| crystal | symmetry | case | method | remark | result | experiment |
|---|---|---|---|---|---|---|
| monoclinic MnCoNiSe₃ | P2₁/m, No. 11 | - | HSE06 | doubtful | largest spin moment on one atom 4.149 μB | - |
| tetragonal Cs₂CrHg₂Br₄ | I4/mmm, No. 139 | - | TASK | - | largest spin moment on one atom 3.914 μB | - |
| Cu₃GeO₄ | - | (010) surface slab, ~11 Å thick, indexed on the ordered crystal's axes, outermost O replaced by Se | HSE12s | - | largest spin moment on one atom 0.512 μB | - |
| Pu2O3 | P-3m1 | - | HSE06 | - | largest spin moment on one atom 4.241 μB | ordered moment 0.6 μB (powder, for Pu, neutron diffraction below the Neel temperature of 19 K) |
| rhombohedral CdZnTe₂ | R3m, No. 160 | indium-on-zinc substitution (In(Zn)), substituted fraction x = 1/7 | r²SCAN0 | - | largest spin moment on one atom 0.169 μB | - |
| triclinic MnBi₂Te₄ | P-1, No. 2 | - | r²SCAN | not the ground state | largest spin moment on one atom 4.553 μB | MnBi2Te4 (R-3m): ordered moment 4.04 μB (for Mn, 10 K, neutron powder diffraction) |
| tetragonal HfZr₃VN₅ | I4mm, No. 107 | - | HSE06 | not the ground state | largest spin moment on one atom 2.116 μB | - |
| rhombohedral CoPtF₆ | R-3, No. 148 | (10-10) surface plane, 4.3 Å thick | r²SCAN | - | largest spin moment on one atom 3.042 μB | - |
| tetragonal MnAgAl₂ | P4/mmm, No. 123 | (110) surface plane, 9.8 Å thick | WC | - | largest spin moment on one atom 3.290 μB | - |
| TaVO5 | Pnma | C substituting for O (site 3 of 4), 1 in 20 | BEEF-vdW | doubtful: differences from other cells or methods may come from unequal k-meshes, smearings or other settings | largest spin moment on one atom 0.671 μB | - |
| orthorhombic MgVO₃ | Cmcm, No. 63 | nickel-on-vanadium substitution (Ni(V)), 25% Ni-doped | r²SCAN | doubtful | largest spin moment on one atom 1.849 μB | - |
| rhombohedral PdNiF₆ | R-3, No. 148 | (11-20) surface plane, 9.8 Å thick | HISS | - | largest spin moment on one atom 1.805 μB | - |
| UTi2O6 | C2/m | - | PBEsol+U | - | largest spin moment on one atom 1.623 μB | - |
| rhombohedral Tl₂InTiCl₆ | R-3, No. 148 | - | PBEsol+SOC | - | largest spin moment on one atom 0.856 μB; largest orbital moment on one atom, in size 0.035 μB | - |
| tetragonal Fe₈N | I4/mmm, No. 139 | - | HSE12 | - | largest spin moment on one atom 3.023 μB | ordered moment 2.8 μB (α'', powder, for Fe, 298 K, average over Fe sites, approximate, neutron diffraction) |
| Cs2IrOCl5 | Cmcm | (001) surface, 4.3 Å film | LDA | - | largest spin moment on one atom 0.923 μB | - |
| monoclinic Mn₂Cl₂BrI | Cm, No. 8 | - | LDA | - | largest spin moment on one atom 4.265 μB | - |
| trigonal LiCrSe₂ | P-3m1, No. 164 | - | PBEsol | - | largest spin moment on one atom 2.910 μB | - |
| monoclinic GdBiO₄ | C2/c, No. 15 | - | TASK | - | largest spin moment on one atom 6.746 μB | - |
| tetragonal neptunium hexaboride | P4/mmm, No. 123 | - | BLYP | - | largest spin moment on one atom 3.771 μB | - |
| LaTaO4 | Cmc21 | Pd substituting for Ta, 12.5% Pd | Hartree-Fock | doubtful: the cells may be in different spin or electronic states, so their differences needn't come from the stated change | largest spin moment on one atom 0.913 μB | - |
| Hf3VTe8 | R-3m | sheet, 2 layers | GAM | doubtful | largest spin moment on one atom 1.935 μB | - |
| cesium silver iron chloride double perovskite | - | - | r²SCAN+rVV10 | not the ground state | largest spin moment on one atom 4.026 μB | ordered moment 3.5 μB (for Fe, 1.5 K, neutron powder diffraction) |
| orthorhombic MgCoCrS₄ | Imma, No. 74 | - | r²SCAN+rVV10 | - | largest spin moment on one atom 2.842 μB | - |
| orthorhombic MnAlF₅ | Cmcm, No. 63 | - | r²SCAN+rVV10 | - | largest spin moment on one atom 4.361 μB | MnAlF5 (phase not stated): ordered moment 4.05 μB (for Mn, 1.2 K) |
| trigonal Li₃CeSb₂ | P-3m1, No. 164 | - | HSE06 | - | largest spin moment on one atom 0.996 μB | - |
| trigonal MgCrF₆ | P312, No. 149 | (11-20) surface plane, 4.8 Å thick | r²SCAN | - | largest spin moment on one atom 1.654 μB | - |
| orthorhombic NbCo₃ | Pmmn, No. 59 | (100) surface plane, 8.2 Å thick | PBEsol | - | largest spin moment on one atom 1.130 μB | - |
| PbFCl-type gadolinium oxychloride | - | (100) surface plane, 9.7 Å thick | PBEsol+D3(BJ)+U | - | largest spin moment on one atom 6.853 μB | - |
| monoclinic potassium hexabromoosmate | C2/m, No. 12 | (001) surface plane, 11.9 Å thick | HSE06 | - | largest spin moment on one atom 1.465 μB | - |
| K2MnReF12 | R-3m | - | r²SCAN | - | largest spin moment on one atom 2.767 μB | - |
| double perovskite Ba₂YOsO₆ | - | - | HSE06 | not the ground state | largest spin moment on one atom 1.687 μB | ordered moment 1.65 μB (cubic ordered double perovskite, for Os, 3.5 K, magnetic neutron powder diffraction) |